Simulation summary

* Mo2PtAg (Pmm2), -1.2% uniaxial strain along [010]: PET-OMat-S (machine-learned potential) V/N 15.7 Å³/atom
* zinc-blende SiGe, +2.4% equibiaxial strain in (110): GFN1-xTB (tight binding) lowest Γ-point phonon frequency excluding acoustic modes (imaginary reported as negative) 299.7 cm-1
* La2ScInO6 (lanthanum scandium indium oxide) (P2_1/c), -1.2% equibiaxial strain in (001): vdW-DF-C09 average electron effective mass 0.88 m_e
* Fe-Co-Ni compound Fe2Co3Ni3 (Fmmm), uniaxial strain ∥ [010]: -3%: PET-OMat-S (machine-learned potential) V/N 10.9 Å³/atom
* Ca5Zn2O7 (calcium zinc oxide) (C2/m): PBEsol (remark: doubtful) directional harmonic mean hole mass ⟨1/m_h*⟩⁻¹ 1.571 m_e
* WSSe, two-dimensional structure, +2% in-plane biaxial strain: PBEsol average nearest-neighbor distance 2.456 angstrom, thickness between the outermost atoms 3.196 angstrom, minimum distance from W to its nearest neighbors 2.419 angstrom, first-shell W bond distance (max.) 2.530 angstrom
* olivine LiMnPO4: PET-OMat-S (machine-learned potential) (remark: not the ground state) V/N 11.2 Å³/atom; vs measured: volume = 10.81 Å³/atom (diffraction)
* TaMoS4 (tantalum molybdenum sulfide) (C2/m), under uniaxial strain of +3% in the [010] direction, other dimensions fixed: PBE+D3(BJ) average nearest-neighbor distance 2.427 angstrom, minimum distance from S to its nearest neighbors 2.413 angstrom, first-shell S bond distance (max.) 2.460 angstrom
* HfSi (Cmmm): PET-OMat-S (machine-learned potential) (remark: doubtful: it relaxed to a cell whose proportions differ from the given one's by over 8%) formation energy per atom -0.46 eV per atom; vs measured: HfSi (Pnma): formation enthalpy = -142 kJ/mol (298 K)
* Ga2AlN3 (gallium aluminum nitride) (Immm), uniaxial strain ∥ [001]: +0.5%: HSE06@PBE computed direct gap E_g,dir 2.553 eV; vs measured: Ga2AlN3 (alloy, P63mc): band gap = 4.09 eV (film, photoluminescence peak)
* SnSiC2 (P-4m2): MACE-MPA-0 (machine-learned potential) V/N 13.3 Å³/atom
* KLiTaNbO6 (R3): PBEsol ρ 5.501 g/cm3, average nearest-neighbor distance 1.996 angstrom, unit-cell edge length a 5.582 angstrom, c lattice constant 13.96 angstrom, avg. NN distance at the K site (6 neighbors) 2.756 angstrom